{"formula": "CrB-type ScGa", "xc": "PET-MAD-S 1.6 (machine-learned potential)", "average volume per atom [Å3/atom]": 20.0, "measured": "volume 19.98 Å³/atom (diffraction)"}
{"formula": "CaS₂", "sg": "#71", "xc": "MACE-MPA-0 (machine-learned potential)", "average volume per atom [Å3/atom]": 23.7}
{"formula": "half-Heusler ErAuSn", "sg": "#216", "xc": "r²SCAN", "average volume per atom [Å3/atom]": 24.8, "measured": "volume 24.02 Å³/atom (diffraction)"}
{"formula": "Mg2La3C", "sg": "P2/m", "xc": "r²SCAN", "average volume per atom [Å3/atom]": 28.3}
{"formula": "Mn₃Fe₆Co₄Ni₂", "sg": "#2", "xc": "PBEsol", "remark": "doubtful", "average volume per atom [Å3/atom]": 10.3}
{"formula": "Fe₃Ga₂Ge₄", "sg": "#63", "xc": "SevenNet-0 (machine-learned potential)", "remark": "doubtful: it relaxed to a cell whose proportions differ from the given one's by over 8%", "average volume per atom [Å3/atom]": 14.1}
{"formula": "SnPtO₄", "sg": "#65", "xc": "SevenNet-0 (machine-learned potential)", "average volume per atom [Å3/atom]": 12.2}
{"formula": "RbAlBiH", "sg": "P3m1", "xc": "r²SCAN", "average volume per atom [Å3/atom]": 28.1}
{"formula": "GaAlNAs", "sg": "#17", "xc": "PBEsol", "average volume per atom [Å3/atom]": 16.0}
{"formula": "La₃YAu₄Ge₄", "sg": "#12", "xc": "PET-OMAD-S (machine-learned potential)", "average volume per atom [Å3/atom]": 22.5}
{"formula": "Sc5GeSe3S2", "sg": "Cm", "xc": "PET-OMAD-S (machine-learned potential)", "average volume per atom [Å3/atom]": 20.5}
{"formula": "Rb₈Na₄BiAs₃", "sg": "#44", "xc": "r²SCAN", "average volume per atom [Å3/atom]": 37.8}
{"formula": "Mo₂WMn₆Si₃", "sg": "#12", "xc": "r²SCAN", "average volume per atom [Å3/atom]": 11.9}
{"formula": "LaTe₂S", "sg": "#63", "xc": "rVV10", "average volume per atom [Å3/atom]": 29.8}
{"formula": "Y4InGa3Al8", "sg": "I4/mmm", "xc": "HSE06", "average volume per atom [Å3/atom]": 19.6}
{"formula": "InAl₅PAs₅", "sg": "#8", "xc": "WC", "average volume per atom [Å3/atom]": 23.7}